Computed values

KNiAsF6 (P3) by r2SCAN+U => valence-band hole effective mass within the ab plane 8.2 mₑ
Rb₂MoS₃ (rubidium molybdenum sulfide) (P1̄, No. 2) by r2SCAN+rVV10 => ⟨V_Bader⟩(Rb) 28.8 Å³, ⟨V_Bader⟩(Mo) 16.4 Å³, ⟨V_Bader⟩(S) 36.2 Å³
YMg₃Cu₈ intermetallic (R3m, No. 160) by DFT (r2SCAN) => cell volume per atom 14.7 Å^3/atom
lanthanum iron oxide (P4mm, No. 99) by r2SCAN+U => VB1–VB2 splitting in the spin channel of the VBM 0.00 eV
Li₂CaSiS₄ (I4̄2m, No. 121) by DFT (r2SCAN) => modulus of the sulfur nuclear quadrupole coupling e²Qq/h 17.2 MHz, max. NQR freq. (S) 8.78 MHz
Y₆SbS₄ (Cmcm, No. 63) by DFT (r2SCAN) => NN Y–S separation 2.69 Å, NN Y–Sb separation 3.04 Å
Sc₄PdPt₂ intermetallic (R3̄m, No. 166) by DFT (r2SCAN) => real part ε1 of the complex permittivity for 633 nm light -3.2, dielectric loss factor ε″ at 633 nm wavelength 10
LaCu₃ intermetallic (Pnma, No. 62) by DFT (r2SCAN) => elastic stiffness C11 109 GPa, elastic stiffness C12 71.2 GPa, elastic stiffness C13 73.7 GPa, elastic stiffness C22 132 GPa, elastic stiffness C23 67.1 GPa, elastic stiffness C33 110 GPa
Cs₂NaBiBr₆ (cesium sodium bismuth bromide) (Fm3̄m, No. 225) by r2SCAN+rVV10 => cell volume per atom 36.4 Å^3/atom
ScMgCo intermetallic (Cmcm, No. 63) by DFT (r2SCAN) => Sc 3d orbital occupancy per atom 2.0, centroid of the occupied Sc 3d PDOS (EF = 0) -1.70 eV, Co 3d orbital occupancy per atom 7.9, centroid of the occupied Co 3d PDOS (EF = 0) -2.06 eV
Ti₂Cu₂Zn intermetallic (I4/mmm, No. 139) by DFT (r2SCAN) => formation energy from the elements -0.14 eV per atom
Sr6Zn5In (Cmmm) by DFT (r2SCAN) => free-carrier plasma frequency 3.68 eV, rms band velocity at the Fermi level 4.85 ×10⁵ m/s, electrical resistivity times electron MFP 19.6 ×10⁻¹⁶ Ω m², ωp,min 3.48 eV, Drude plasma energy (maximum over directions) 3.81 eV, ρλ along the most favorable axis 17.7 ×10⁻¹⁶ Ω m²
Pr₂Mn₃Sb₄S₁₂ (P1̄, No. 2) by DFT (r2SCAN) => formation energy from the elements -1.03 eV per atom
Ge₂TeI₂ (R3̄m, No. 166) by r2SCAN with spin–orbit coupling => hole-band spin splitting 0.00 meV, k-linear spin-splitting coefficient of the valence band 0.00 eV Å, spin-orbit split-off energy of the conduction band 0.27 eV, spin-orbit-induced spin splitting in the conduction band 0.00 meV, linear spin-splitting coefficient of the conduction band 0.00 eV Å
C₃₂H₂₄N₂O₂ (P1̄, No. 2) by r2SCAN+rVV10 => ⟨V_Bader⟩(C) 10.5 Å³, ⟨V_Bader⟩(H) 6.2 Å³, ⟨V_Bader⟩(O) 17.0 Å³, ⟨V_Bader⟩(N) 10.7 Å³
Ca₁₃Sc₆F₄₃ (calcium scandium fluoride) (R3, No. 146) by r2SCAN shifted to the HSE06 gap => ordinary refractive index at 589 nm 1.50, index of refraction along c at a wavelength of 589 nm 1.47
Sr₁₂Ag₆In intermetallic (Im3̄, No. 204) by DFT (r2SCAN) => ⟨V_Bader⟩(Sr) 28.0 Å³, ⟨V_Bader⟩(Ag) 45.4 Å³, ⟨V_Bader⟩(In) 79.4 Å³
nickel ultraphosphate (P2₁/c, No. 14) by r2SCAN+U => cell volume per atom 13.0 Å^3/atom; vs experiment: volume = 12.85 Å³/atom (299 K, diffraction)
ScTiNi intermetallic (Pnma, No. 62) by DFT (r2SCAN) => avg. Bader charge (Sc) 1.44 e, avg. Bader charge (Ti) 1.02 e, avg. Bader charge (Ni) -2.46 e
CaLaFe₂O₆ (calcium lanthanum iron oxide) (Pmn2₁, No. 31) by r2SCAN+U => 3d-projected local density of states at the Fermi level per eV per calcium atom 0.005, 5d-projected local density of states at the Fermi level per eV per lanthanum atom 0.007, 4f-projected local density of states at the Fermi level per eV per lanthanum atom 0.005, 3d-projected local density of states at the Fermi level per eV per iron atom 0.14, 2p-projected local density of states at the Fermi level per eV per oxygen atom 0.15
Ba₃Sc₂AmO₉ (barium scandium americium oxide) (P3̄m1, No. 164) by DFT (r2SCAN) => valence-band hole effective mass within the ab plane 2.5 mₑ, c-axis hole effective mass 4.4 mₑ
G-phase Ti₆Ni₇Al₁₆ by DFT (r2SCAN) => bulk modulus K 144 GPa
Ca₂PtSi₃ (calcium platinum silicide) (Fmmm, No. 69) by DFT (r2SCAN) => ⟨V_Bader⟩(Ca) 13.7 Å³, ⟨V_Bader⟩(Pt) 30.7 Å³, ⟨V_Bader⟩(Si) 22.1 Å³
Ir₂Zn intermetallic (C2/m, No. 12) by DFT (r2SCAN) => ⟨V_Bader⟩(Ir) 16.0 Å³, ⟨V_Bader⟩(Zn) 10.2 Å³
Cs₂AgCrS₄ (cesium silver chromium sulfide) (Fddd, No. 70) by r2SCAN+rVV10 => cell volume per atom 29.4 Å^3/atom
CsHgMoCl₆ (cesium mercury molybdenum chloride) (P312, No. 149) by r2SCAN+U+rVV10 => site-averaged Mo spin moment (incl. induced contributions) 3 Bohr magnetons
Ta₂NiAl₃ intermetallic (R3̄m, No. 166) by DFT (r2SCAN) => ρλ along the worst axis 16.6 ×10⁻¹⁶ Ω m²
CrFe₅Rh₆ intermetallic (Immm, No. 71) by DFT (r2SCAN) => μ0M 1.33 T, degree of spin polarisation at the Fermi energy -63 %
Mg₂VPd₈ intermetallic (C2/m, No. 12) by DFT (r2SCAN) => formation energy from the elements -0.40 eV per atom
orthorhombic La-4310 (Cmce, No. 64) by r2SCAN+U => logarithmic volume derivative of the magnetic moment 0.79, inverse volume compressibility 159 GPa; vs experiment: La4Ni3O10 (monoclinic trilayer Ruddlesden-Popper, P21/c): bulk modulus = 188 GPa (powder, 300 K, high-pressure synchrotron XRD)
2H-silver indium oxide (P6₃/mmc, No. 194) by DFT (r2SCAN) => electron DOS mass mde 0.32 mₑ, effective density of states in the conduction band at 300 K 4.6e+18 cm^-3, E_CB2 − E_CB1 1.36 eV, effective hole mass 2.0 mₑ, mh* (DOS) 13 mₑ, valence band effective density of states Nv at 300 K 1.2e+21 cm^-3
Al₂C (aluminum carbide) (P6₃/mmc, No. 194) by DFT (r2SCAN) => main component Vzz of the EFG tensor at Al -2.47 ×10²¹ V/m², asymmetry parameter of the electric field gradient at Al 0.00, modulus of the aluminum nuclear quadrupole coupling e²Qq/h 8.77 MHz, max. NQR freq. (Al) 2.63 MHz, main component Vzz of the EFG tensor at C 0.66 ×10²¹ V/m², asymmetry parameter of the electric field gradient at C 0.00